## Ag3AuSe2 (silver gold selenide) (R32, No. 155)
PBEsol results
bulk modulus: 70 GPa

## TaPt2 intermetallic (Cmcm, No. 63), -0.75% axial strain in the [100] direction
HSE06 results
volume: 16.0 Å³/atom
experiment: unstrained TaPt2 (Cmcm): volume = 15.90 Å³/atom (diffraction)

## Pb3Cd2S3Se2 (Imm2, No. 44)
r2SCAN results
energy of formation: -0.55 eV/atom

## CuAcTeO6 (P312, No. 149), +3.6% [11-20]/[0001] shear strain
r²SCAN+rVV10 results
computed band gap: 1.10 eV

## CdAlSbSe (R3m), -2.4% biaxial strain in the (0001) plane
TASK results
computed smallest direct gap: 1.515 eV

## Ti5VC3 (titanium vanadium carbide) (P31m, No. 157)
r2SCAN results
energy of formation: -0.70 eV/atom

## V4Rh intermetallic (C2/m, No. 12)
AM05 results
remark: doubtful: it includes the strain energy of another functional's geometry
energy of formation: -0.22 eV/atom

## ScAlN2 (P3m1), +2% biaxial strain in the (11-20) plane, other dimensions held
PBEsol results
energy relative to the unstrained cell: 10.17 meV/atom
mean in-plane stress, positive in tension: 6.670 GPa